[DFT (r2SCAN)] CsCl-type CoAl, Sc on the Al site, 1 in every 16 substituted: lattice constant a = 2.841 Å, mean distance from the doped site to its 8 nearest neighbours = 2.511 Å, change in volume per atom = 1.916 %
[DFT (r2SCAN)] Cu₃AsSe₄ (space group I4̄2m), Na on the Cu site (site 2 of 2), 1 in every 15 substituted: lattice constant a = 5.584 Å, lattice constant c = 11.22 Å, mean distance from the doped site to its 4 nearest neighbours = 2.707 Å, change in volume per atom = 2.123 %
[DFT (r2SCAN)] Ti₂ZnN MAX phase, Ir on the Zn site, 1 in every 8 substituted: lattice constant a = 2.989 Å, lattice constant c = 13.32 Å, mean distance from the doped site to its 12 nearest neighbours = 2.863 Å, change in volume per atom = -0.933 %
[r2SCAN+rVV10] PdSnSe₃ (space group C2/m), Ga on the Pd site, 1 in every 6 substituted: lattice constant a = 15.06 Å, lattice constant b = 3.751 Å, lattice constant c = 9.660 Å, mean distance from the doped site to its 4 nearest neighbours = 2.682 Å, change in volume per atom = -0.709 %
[DFT (r2SCAN)] VFe₂Pt₃ (space group P4/mmm): lattice constant a = 2.715 Å, lattice constant c = 11.34 Å, density = 14.86 g/cm³, mean distance to the nearest neighbour = 2.678 Å, shortest distance between two atoms = 2.678 Å
[DFT (r2SCAN)] NbNi (space group P4/mmm): lattice constant a = 2.715 Å, lattice constant c = 3.805 Å, density = 8.976 g/cm³, mean distance to the nearest neighbour = 2.703 Å, shortest distance between two atoms = 2.703 Å
[DFT (r2SCAN)] Y4PdAg2Ga (space group R-3m), In substituting for Ga, 1 in 4: lattice constant a = 5.078 Å, lattice constant c = 24.89 Å, mean distance from the doped site to its 14 nearest neighbours = 3.334 Å, change in volume per atom = 1.015 %
[DFT-PBEsol] Zr₅Pb₃O (space group P6₃/mcm), Cl on the O site, 1 in every 4 substituted: lattice constant a = 8.486 Å, lattice constant c = 5.869 Å, mean distance from the doped site to its 6 nearest neighbours = 2.634 Å, change in volume per atom = 1.733 %
[HSE06+D3] Hf₃S₄Se₂ (space group P31m): lattice constant a = 6.331 Å, lattice constant c = 6.154 Å, density = 6.387 g/cm³, mean distance to the nearest neighbour = 2.559 Å, mean spacing of the layers = 6.154 Å
[r2SCAN+D3(BJ)] 1T'-TaTe₂, Se on the Te site (site 3 of 3), 1 in every 18 substituted: lattice constant a = 14.74 Å, lattice constant b = 3.644 Å, lattice constant c = 9.452 Å, mean distance from the doped site to its 3 nearest neighbours = 2.591 Å, change in volume per atom = -0.960 %
[DFT (r2SCAN)] BaSbAs (space group P21/m), La substituting for Ba, 1 in 8: lattice constant a = 4.660 Å, lattice constant b = 4.329 Å, lattice constant c = 9.737 Å, mean distance from the doped site to its 10 nearest neighbours = 3.412 Å, change in volume per atom = -2.465 %
[DFT (r2SCAN)] ordered AlAs₀.₆Sb₀.₄ (space group R3m): lattice constant a = 4.155 Å, lattice constant c = 51.01 Å
[DFT (r2SCAN)] Ca₂Ir₂O₇ (space group I4₁/amd): lattice constant a = 7.202 Å, lattice constant c = 10.19 Å
[hybrid DFT (HSE06)] NaGaGeO₄ (space group I4̄), N on the O site, 1 in every 20 substituted: lattice constant a = 5.098 Å, lattice constant c = 7.888 Å, mean distance from the doped site to its 2 nearest neighbours = 1.866 Å, change in volume per atom = 0.804 %
[DFT (r2SCAN)] LaRhGa (space group P4/nmm), Ge on the Ga site, 1 in every 8 substituted: lattice constant a = 4.316 Å, lattice constant c = 7.226 Å, mean distance from the doped site to its 4 nearest neighbours = 2.534 Å, change in volume per atom = -0.324 %
[DFT (r2SCAN)] Ca2CrN3 (space group P-1), Na substituting for Ca (site 1 of 2), 1 in 12: lattice constant a = 5.521 Å, lattice constant b = 5.681 Å, lattice constant c = 6.294 Å, mean distance from the doped site to its 6 nearest neighbours = 2.600 Å, change in volume per atom = 0.067 %
[DFT (r2SCAN)] MgAu2Zn5 (space group C2/m) (remark: doubtful: the k-mesh, or the interpolation on it, may be too coarse): lattice constant a = 10.32 Å
[DFT (r2SCAN)] YSc3In2N6 (space group Pm), Sn substituting for In (site 2 of 2), 1 in 4: lattice constant a = 5.619 Å, lattice constant b = 3.269 Å, lattice constant c = 8.015 Å, mean distance from the doped site to its 6 nearest neighbours = 2.249 Å, change in volume per atom = -0.539 %
[DFT (r2SCAN)] YRh₃B₂ (space group P6/mmm), N on the B site, 1 in every 12 substituted: lattice constant a = 5.363 Å, lattice constant c = 3.145 Å, mean distance from the doped site to its 6 nearest neighbours = 2.205 Å, change in volume per atom = -0.202 %
[DFT (r2SCAN)] ordered In₀.₅Sc₀.₅N (space group Pmc2₁): lattice constant a = 3.555 Å, lattice constant b = 6.128 Å, lattice constant c = 5.514 Å
[DFT (r2SCAN)] Ca2MnGaO5 (space group Cm): lattice constant a = 7.685 Å, lattice constant b = 14.88 Å, lattice constant c = 5.314 Å
[DFT (r2SCAN)] YFe₆Si₆ (space group P6/mmm), Sn on the Si site (site 2 of 3), 1 in every 18 substituted: lattice constant a = 4.981 Å, lattice constant c = 7.995 Å, mean distance from the doped site to its 6 nearest neighbours = 2.544 Å, change in volume per atom = 2.083 %
[DFT (r2SCAN)] γ-TeO₂, Bi on the Te site, 1 in every 8 substituted: lattice constant a = 4.397 Å, lattice constant b = 5.073 Å, lattice constant c = 8.650 Å, mean distance from the doped site to its 4 nearest neighbours = 2.224 Å, change in volume per atom = 1.460 %
[DFT (r2SCAN)] In2GaAl2As5 (space group Imm2): lattice constant a = 4.127 Å, lattice constant b = 4.131 Å, lattice constant c = 29.27 Å
[DFT (r2SCAN)] SrYNi₂Ge₄ (space group C2): lattice constant a = 4.234 Å, lattice constant b = 17.00 Å, lattice constant c = 4.135 Å
[DFT (r2SCAN)] Sr₂AlGeAs (space group P2₁/m): lattice constant a = 7.671 Å, lattice constant b = 4.283 Å, lattice constant c = 9.506 Å, density = 3.896 g/cm³, mean distance to the nearest neighbour = 2.665 Å, β of the conventional cell = 107.3 °
[DFT (r2SCAN)] CsMnBiCl6 (space group P312): lattice constant a = 6.874 Å, lattice constant c = 7.749 Å
[DFT (r2SCAN)] coesite (SiO₂): lattice constant a = 7.149 Å, lattice constant b = 12.40 Å, lattice constant c = 7.137 Å, density = 2.899 g/cm³, mean distance to the nearest neighbour = 1.611 Å, β of the conventional cell = 119.5 °; vs experiment: a = 7.136, b = 12.369, c = 7.174 Å (coesite (monoclinic), single crystal, single-crystal X-ray diffraction, on the paper's own axes), density 2270 kg/m³ (α tridymite)
[DFT (r2SCAN)] Ti3NbAl2N2 (space group P3m1): lattice constant a = 2.988 Å, lattice constant c = 13.77 Å
[DFT (r2SCAN)] CdHg₃S₂Te₂ (space group Amm2): lattice constant a = 4.435 Å, lattice constant b = 8.863 Å, lattice constant c = 12.43 Å, density = 7.023 g/cm³, mean distance to the nearest neighbour = 2.654 Å, mean distance from Te to its 4 nearest neighbours = 2.809 Å
[DFT (r2SCAN)] TiSi2 (space group P3212), Ag substituting for Ti, 1 in 9: lattice constant a = 4.726 Å, lattice constant c = 6.566 Å, mean distance from the doped site to its 10 nearest neighbours = 2.777 Å, change in volume per atom = 1.083 %
[DFT (r2SCAN)] Cs₆OTe₂ (space group Fm3̄m), As on the Te site, x_As = 12.5%: lattice constant a = 11.55 Å, mean distance from the doped site to its 12 nearest neighbours = 4.063 Å, change in volume per atom = -0.577 %